cubic ZnS by r²SCAN → volume 19.6 A^3/atom [experiment: volume = 19.84 Å³/atom (diffraction)]
RbNbO$_{3}$ (P4mm, No. 99) by r²SCAN → volume 16.2 A^3/atom [experiment: RbNbO3 (P-1): volume = 17.27 Å³/atom (diffraction)]
rutile GeO$_{2}$ by r²SCAN → volume 9.3 A^3/atom [experiment: volume = 9.23 Å³/atom (diffraction)]
B3 BeTe by r²SCAN → volume 22.6 A^3/atom
olivine LiMnPO$_{4}$ by r²SCAN → volume 10.7 A^3/atom [experiment: volume = 10.81 Å³/atom (diffraction)]
ordered Ga$_{0.5}$Al$_{0.5}$N (P3m1, No. 156) by r²SCAN → volume 10.9 A^3/atom
LiFePO4 (Pnma) by r²SCAN → volume 10.3 A^3/atom [experiment: volume = 10.41 Å³/atom (diffraction)]
perovskite RbPdF$_{3}$ by r²SCAN → volume 15.9 A^3/atom